We ran r2SCAN on GeOsS (Pmn2_1) and found that its formation energy is -0.3 eV atom⁻¹. We ran r2SCAN+rVV10, at 0 K, by one route on LiAgBr2 (Pmc2_1) and found that its P_sp is 25.8 μC/cm². When Cd4TlP3 (P4/mmm) is calculated with r2SCAN, the magnetic moment is 0.0 μ_B/atom. We ran r2SCAN on TiTeSe (P3m1) and found that its density is 5.41 g/cm^3, its E_coh per atom is 4.23 eV atom⁻¹ and its electronic density of states at the Fermi level N(E_F) is 0.335 per eV per atom. As measured, TiTeSe (CdI2 type, P-3m1) has a density of 5.79 g/cm³ (X-ray diffraction). We ran r2SCAN+rVV10 on LuBiTe (P4/nmm) and found that its V/N is 28 Å^3/atom. When CsNbO3 (Amm2) is calculated with HSE06, the calculated bandgap energy is 5.1 eV. When BaC4O4 (I4_1/a) is calculated with DD-r2SCANH with spin-orbit coupling, the calculated bandgap energy is 5.5 eV. We ran r2SCAN+rVV10 on Cs2AgI5 (Pm) and found that its formation energy is -1.0 eV atom⁻¹. We ran r2SCAN on TlLuZrF10 (P21) and found that its density is 4.93 g/cm^3, its decomposition energy ΔE_d (compound minus competing phases) is 46 meV atom⁻¹ and its E_coh per atom is 5.09 eV atom⁻¹. We ran r2SCAN on CaYS2 (R-3m) and found that its V/N is 22 Å^3/atom. When In2Pb (P6/mmm) is calculated with r2SCAN, the density is 8.56 g/cm^3, the E_coh per atom is 2.51 eV atom⁻¹ and the electronic density of states at the Fermi level N(E_F) is 0.478 per eV per atom. We ran r2SCAN on HoCuSnCl6 (R-3) and found that its static ε_r is 9. We ran r2SCAN+rVV10, averaged at 300 K on Bi2Sn2Te5 (P-3m1) and found that its avg. m_h* is 0.31 m0. When BiB3O6 (R3) is calculated with r2SCAN, the magnetic moment is 0.0 μ_B/atom. We ran r2SCAN+rVV10 on CsAg3Se2 (C2/m) and found that its V/N is 26 Å^3/atom. In experiments on it, the volume is 26.02 Å³/atom (diffraction). When TiS2 (R3m) (non-spin-polarized) is calculated with r2SCAN, the density is 3.05 g/cm^3 and the E_coh per atom is 4.85 eV atom⁻¹. When TiS2 (CdI2 type, P-3m1) is measured, the cohesive energy is 326.2 kcal/mol, or 4.715 eV per atom. When TiS2 (P-3m1) is measured, the density is 3.28 g/cm³. We ran r2SCAN on Sr3Ga2N4 (Pnna) and found that its V/N is 16 Å^3/atom. When SrI2 (Pbcn) (temperature: 300) is calculated with Boltzmann equation in PET-MAD, on a structure that the potential relaxed and DFT didn't, the MLIP-BTE fraction of phonon thermal conductivity arising from intermode tunneling at 300 K is 27 %, the relative contribution of four-phonon processes to the scattering of heat-carrying modes at 300 K, from the Boltzmann transport equation with a machine-learned potential is 23 % and the MLIP-BTE mean free path Λ_50 at 50% thermal conductivity accumulation at 300 K is 2.6 nm. When NiZrSe2 (P3m1) is calculated with HSE06, the calculated minimum direct energy gap is 0.93 eV. When Ba2GaTaO6 (Fm-3m) is calculated with r2SCAN, the calculated bandgap energy is 4.5 eV. When SrCdAl (Imma) is calculated with PBE, the magnetic moment is 0.0 μ_B/atom. We ran r2SCAN on Zr3Re2In (P4/mmm) and found that its formation energy is -0.3 eV atom⁻¹. We ran HSE06 on Ca4TiN4 (P-1) and found that its calculated minimum direct energy gap is 2.62 eV. We ran r2SCAN on RbBF4 (I4_1/amd) and found that its V/N is 15 Å^3/atom. Experiment gives RbBF4 (Pnma) a volume of 15.61 Å³/atom (diffraction).